DFT results

We ran GGA-PBEsol on Al2Rh2Ba (I4/mmm) and found that its volume is 19.4 A^3/atom.

We ran GGA-PBEsol on Re6NdSi2 (I4/mmm) and found that its volume is 16.1 A^3/atom.

When Hg3As2O6 (P312) is calculated with r²SCAN, the volume is 14.9 A^3/atom.

We ran HSE on LiSnCN3 (P3m1) and found that its volume is 12.8 A^3/atom.

When Na2Pd(CN)4 (I-4) is calculated with HSE, the volume is 19.3 A^3/atom.

When YSn (Pnma) is calculated with r²SCAN, the volume is 30.5 A^3/atom.

When CaCl2O4 (C2) is calculated with r²SCAN, the volume is 17.2 A^3/atom. Experimentally, CaCl2O4 (Ccce) has a volume of 14.84 Å³/atom (293 K, diffraction).

We ran GGA-PBEsol on Zr2P3S (P4mm) and found that its volume is 16.4 A^3/atom.